First-principles data

When 10H-silicon carbide (space group No. 156) (under 4 GPa) is calculated with r²SCAN+D4, the average volume per atom is 10 Å3/atom. When SiC (P3m1) at ambient pressure is measured, the volume is 10.34 Å³/atom (diffraction).
When AgCuGa (space group Cc) is calculated with PET-OMat-S (machine-learned potential), the average volume per atom is 15 Å3/atom.
We ran MACE-MPA-0 (machine-learned potential) on Ti2Ta2Cr (space group No. 2) and found that its average volume per atom is 16 Å3/atom.
When In3GaAlSb5 (space group No. 44) is calculated with PBEsol, the bulk modulus is 46 GPa.
We ran optPBE-vdW on HfV2S2Se3Te (space group No. 8) and found that its average DOS within approximately ±0.4 eV of the Fermi level is 0.502 states/eV per atom, its spin polarisation of the electronic states near the Fermi level is 34.74 %, its largest local spin magnetic moment μ_spin is 1.015 Bohr magnetons and its mixing energy relative to Hf3S2Se3Te and V3S2Se3Te in the Cm structure is 33.49 meV/atom.
When MgPbSn4Se6 (space group No. 10) (+3.6% [001]/[010] shear strain) is calculated with HSE06, the theoretical energy gap is 0.0 eV.
We ran PBEsol+D3(BJ) on In2SnPb (space group I-4m2) (-1% uniaxial strain along [010]) and found that its average DOS within approximately ±0.2 eV of the Fermi level is 0.540 states/eV per atom.
We ran HISS on MgY2ScAs (space group P4/mmm) and found that its average DOS within approximately ±0.2 eV of the Fermi level is 0.670 states/eV per atom, its VRH shear modulus G is 38.87 GPa, its VRH Young's modulus is 95.47 GPa, its C11 is 146.1 GPa, its C12 is 9.50 GPa and its C13 is 18.68 GPa.
We ran PET-OMAD-S (machine-learned potential) on Y2SiSe (space group No. 166) and found that its C44 is 64.06 GPa, its Poisson's ratio (Hill) is 0.234, its longitudinal sound speed in the polycrystalline material is 5.048 km s⁻¹, its aggregate shear-wave velocity VS is 2.976 km s⁻¹ and its Debye temperature from elastic constants is 341.2 K.
When Ni3Sb (space group No. 139) is calculated with HSE06, the Debye temperature from elastic constants is 301.8 K.
We ran PET-OMAD-S (machine-learned potential) on ZnHgS2 (space group No. 31) and found that its average volume per atom is 23 Å3/atom.
When CoInSb (space group F-43m) is calculated with HSE06, the average volume per atom is 19 Å3/atom.
When Fe2P-type Pd2Ge (biaxial ε∥ = -3%, (0001) plane) is calculated with r²SCAN, the average DOS within approximately ±0.2 eV of the Fermi level is 0.222 states/eV per atom, the energy relative to the unstrained structure is 12.34 meV/atom and the average in-plane stress (tensile positive) is -4.285 GPa.
We ran HSE06 on KIn4I5 (space group No. 87) (remark: doubtful: it includes the strain energy of another functional's geometry) and found that its ΔEf is -0.8 eV/atom.
We ran MACE-MPA-0+D3(BJ) (machine-learned potential) on Cs4ZnAs2 (space group No. 166) and found that its average volume per atom is 44 Å3/atom.
We ran LDA on Cd2Hg2ZnTe5 (space group No. 44) and found that its ΔEf is -0.2 eV/atom.
When Hf2MoAu (space group No. 123) is calculated with HSEsol (remark: without LO-TO splitting), the maximum zone-center phonon frequency (no LO-TO splitting) is 209 cm⁻¹.
We ran HISS on ZrTiIr (space group No. 74) and found that its average DOS within approximately ±0.2 eV of the Fermi level is 0.519 states/eV per atom.
When In3Al3GaSbAs6 (space group No. 8) is calculated with PBEsol, the bulk modulus is 61 GPa.
When Sc3GaSi2 (space group Immm) is calculated with r²SCAN, the average volume per atom is 19 Å3/atom.
We ran LDA on ScNb2Mn3 (space group No. 123) (under 8 GPa) (remark: doubtful: the result may owe much to the strain of another method's geometry) and found that its magnetic moment is 0.1 Bohr magnetons per atom.
We ran PBEsol on iron monosilicide (space group No. 221) (remark: without LO-TO splitting) and found that its maximum zone-center phonon frequency (no LO-TO splitting) is 326 cm⁻¹. As measured, FeSi (cubic B20, P213) has a highest zone-centre phonon of 436 cm⁻¹ (Raman scattering).
When B3PAsSb (space group Imm2) is calculated with PBEsol, the electron effective mass is 0.33 m_0.
When NaAlSnPbO6 (space group R3) is calculated with LDA (remark: doubtful: it includes the strain energy of another functional's geometry), the mixing energy relative to NaAlPb2O6 and NaAlSn2O6 in the R3 structure is -6.948 meV/atom.
We ran MACE-MPA-0 (machine-learned potential) on potassium tantalate (space group No. 148) and found that its average volume per atom is 16 Å3/atom. Experiment gives KTaO3 (Pm-3m) a volume of 12.69 Å³/atom (298 K, diffraction).
When NaGaSSe (space group I212121) is calculated with r²SCAN, the average volume per atom is 24 Å3/atom.
We ran rVV10 on WVS3Te (space group No. 156) and found that its ΔEf is -0.7 eV/atom.
When SnGe8Si3 (space group Pmm2) is calculated with r²SCAN+SOC, the theoretical minimum direct energy gap is 0.263 eV.
When AsOF (space group P-1) (at 8 GPa) is calculated with r²SCAN+D3(BJ) (remark: doubtful), the a is 3.890 Å and the change in cell volume is -21.46 %.
When AgCuIn2Te4 (space group No. 121) (biaxial ε∥ = -2%, (001) plane) is calculated with PET-OMat-S (machine-learned potential), the lowest q = 0 optical phonon frequency ν_opt (minus sign if imaginary) is 35.65 cm⁻¹.
When YCoBN (space group No. 129) is calculated with MACE-MPA-0 (machine-learned potential), the VRH shear modulus G is 102.0 GPa, the VRH Young's modulus is 260.0 GPa, the C11 is 315.1 GPa, the C12 is 136.0 GPa, the C13 is 132.4 GPa and the C33 is 295.9 GPa.
We ran HSE06+D3 on niobium oxide diiodide (space group No. 12) and found that its average volume per atom is 27 Å3/atom.